DFT results

RbHgInBr6 [P312] by PET-OMat-S+D3(BJ) (machine-learned potential) → V/N 36.2 Å³/atom
In4SnGe3Bi4 [Cm] by PBEsol → mean nearest-neighbour (NN) distance of tin for a coordination number of 12 3.320 Å, mean nearest-neighbour (NN) distance of germanium for a coordination number of 12 3.257 Å
W2IrRh [Pmm2] by HSE06 → computed bandgap 0.00 eV
tetragonal rutile vanadium dioxide, +2% uniaxial deformation along [110], cell otherwise fixed by BEEF-vdW → average DOS within approximately ±0.2 eV of the Fermi level 0.557 states/eV per atom, spin polarization near the Fermi level 99.55 %, largest atomic spin magnetic moment 1.108 μB, strain-induced change in total energy 5.146 meV/atom, uniaxial stress σ (positive in tension) 8.308 GPa
Ni9CuAg2 [C2/m] by EAM (force field) → bulk modulus 123 GPa
Pt3PdSi2 [C222] by OFR2 → V/N 15.3 Å³/atom
MnBiSbO6 [P312] by SCAN → average DOS within approximately ±0.4 eV of the Fermi level 0.135 states/eV per atom, spin polarization near the Fermi level 92.19 %, largest atomic spin magnetic moment 4.512 μB
CaZrSi2O7 [C2] by r2SCAN (remark: without LO-TO splitting) → maximum zone-center phonon frequency (no LO-TO splitting) 1039 1/cm
ZrWS2Te2 [P3m1] by rVV10 → lowest optical phonon frequency at Γ (imaginary shown as negative) 20.43 1/cm
SiGe3S4Se4 [Imm2] by SCAN → average electron effective mass 0.26 m0
BaHfIrAl [F-43m] by BEEF-vdW → C11 136.4 GPa, C12 73.69 GPa, C44 -11.71 GPa, median ħω of optical transitions 1.526 eV
palmierite-type strontium orthovanadate, +3% biaxial strain parallel to (10-10) by HSE06 → computed bandgap 5.16 eV; vs measured: unstrained Sr3V2O8 (R-3m): band gap 3.45 eV (powder, 295 K, UV-visible diffuse reflectance)
NiTaP2 [P63/mmc] by r2SCAN → theoretical density 8.970 g/cm^3, average distance from each atom to its closest neighbor 2.355 Å, length of lattice vector a 3.368 Å, unit cell dimension c 11.36 Å, ⟨d⟩ from the Ta site to its 8 NNs 2.608 Å
Sr2ZrTiO6 [C2/m], +0.8% biaxial strain parallel to (001) by rMS-RPBEl → strain-induced change in total energy 1.325 meV/atom, mean in-plane stress σ∥ (positive = tensile) 2.286 GPa
La2AsTe [R-3m] by LDA → C13 55.46 GPa, C33 102.5 GPa, C44 59.92 GPa, VRH Poisson's ratio 0.267, longitudinal sound velocity vl (polycrystalline) 4.316 km s⁻¹, polycrystalline transverse sound velocity 2.433 km s⁻¹
lutetium titanate [C2/m] by SevenNet-0+D3(BJ) (machine-learned potential) → bulk modulus 128 GPa
InGa2Al2Sb5 [I-4m2] by r2SCAN → V/N 30.3 Å³/atom
NaCu2PSe4 [I-42m] by PET-MAD-S 1.6+D3(BJ) (machine-learned potential) → bulk modulus 51 GPa
zincblende beryllium sulphide, -1.5% biaxial strain parallel to (111) by PET-OMat-S (machine-learned potential) → V/N 14.2 Å³/atom
TiTaC [P21/m] by r2SCAN+SOC → ΔHf -0.74 eV per atom
Li2AuCl [Fm-3m] by HSEsol → computed Eg (direct) 1.091 eV
La2ZnHfO6 [R-3] by HSE06 → V/N 13.1 Å³/atom
BaBi2O4 [C2/m] by HISS → computed Eg (direct) 3.094 eV
Li6BiSb [Pmmn], superlattice, 2/2 stacking by MVS (remark: doubtful) → average electron effective mass 0.38 m0